Computed values

Crystal  Symmetry  Case  Functional  Remark  Result  measured
3R-tungsten disulphide  -  shear strain of +4.5% between the [11̄00] and [112̄0] directions  DD-PBE0  -  calculated lowest direct band-gap energy E_dir 2.262 eV  unstrained WS2 (3R, R3m): smallest direct gap = 2.06 eV (77 K, A exciton transition energy, exciton binding not added)
GaAl3N4  P-4m2  +1% biaxial strain in the (100) plane  PBEsol+D3(BJ)  -  calculated lowest direct band-gap energy E_dir 3.199 eV  Al0.75Ga0.25N (alloy, wurtzite, P63mc): band gap = 5.25 eV (film, 300 K, deep-UV photoluminescence)
MgMoN2  P63/mmc  +0.8% biaxial strain in the (11-20) plane  HSE03  -  calculated lowest direct band-gap energy E_dir 2.155 eV  -
GaAl₂P₂Sb  No. 44  at the lattice parameters of GaAl₂P₂As  GW (G₀W₀@r²SCAN)  -  calculated lowest direct band-gap energy E_dir 1.651 eV  -
tetragonal zircon bismuth orthovanadate  No. 141  +4.5% uniaxial deformation along [001], cell otherwise fixed  r²SCAN  -  calculated lowest direct band-gap energy E_dir 2.956 eV  -
Al₄NAs₂Sb  No. 82  -  vdW-DF-cx  doubtful: the gap is so narrow that the bands may be crossed or inverted  calculated lowest direct band-gap energy E_dir 0.177 eV  -
ZrAuGa  No. 216  -0.75% strain applied along the [001] axis  DD-PBE0  -  calculated lowest direct band-gap energy E_dir 0.756 eV  -
La₂Zn₂PSbO₂  No. 99  -1.5% strain applied along the [100] axis  r²SCAN+SOC  -  calculated lowest direct band-gap energy E_dir 0.206 eV  -
Sr₄SnTe₅  No. 166  -  HSE06  -  calculated lowest direct band-gap energy E_dir 2.011 eV  -
Be2Zn3Se5  R3m  -  GGA-PBEsol  -  calculated lowest direct band-gap energy E_dir 1.863 eV  -
BaAg₂O₂  No. 141  -  DD-r²SCANH  -  calculated lowest direct band-gap energy E_dir 3.554 eV  -
CsRb2Ir3Se6  Cm  -  r²SCAN-L  -  calculated lowest direct band-gap energy E_dir 1.324 eV  -
HfZr₂TiO₈  No. 111  (100) biaxial strain, ε∥ = +1%, ε⊥ = 0  RS-DDH  -  calculated lowest direct band-gap energy E_dir 5.379 eV  -
MgBe₂Se₃  No. 9  at the lattice parameters of MgBe₂S₃  HSE06  -  calculated lowest direct band-gap energy E_dir 3.536 eV  -
B₂NP  No. 26  -  HSE06  -  calculated lowest direct band-gap energy E_dir 1.885 eV; mh* (harmonic average over directions) 0.327 mₑ  -
Mg₄Bi₂AsPO₁₂  No. 38  at a pressure of 6 GPa  r²SCAN  -  calculated lowest direct band-gap energy E_dir 4.285 eV  -
Ba2ZnSeO6  Fm-3m  +2.4% biaxial strain in the (001) plane, other dimensions held  HSE06  -  calculated lowest direct band-gap energy E_dir 1.130 eV; E_strain 10.50 meV atom⁻¹; ⟨σ∥⟩ (tension positive) 5.417 GPa  -
K₂SrSnTe₄  No. 121  +0.75% strain applied along the [100] axis  HSE06  -  calculated lowest direct band-gap energy E_dir 1.754 eV  -
TeSe₂  No. 5  -  LDA  -  calculated lowest direct band-gap energy E_dir 0.564 eV  -
Pb2HfSe4  I4/mmm  -  revM11  -  calculated lowest direct band-gap energy E_dir 5.166 eV  -
Zr2Pt2AlSb  I-42d  on the lattice of Zr2Ni2AlSb  DSH  -  calculated lowest direct band-gap energy E_dir 1.438 eV  -
CuPt-ordered Ga₀.₅Al₀.₅As  -  (0001) biaxial strain, ε∥ = +1.5%, ε⊥ = 0  HSE06  -  calculated lowest direct band-gap energy E_dir 1.430 eV  -
Ca₃SeC₃  No. 187  under biaxial strain of +1% in the (0001) plane  HLE17  -  calculated lowest direct band-gap energy E_dir 2.294 eV  -
copper aluminum telluride  No. 6  at a pressure of 0.5 GPa  PBEsol+D3(BJ)  -  calculated lowest direct band-gap energy E_dir 0.643 eV  CuAlTe2 (I-42d) at ambient pressure: band gap = 2.06 eV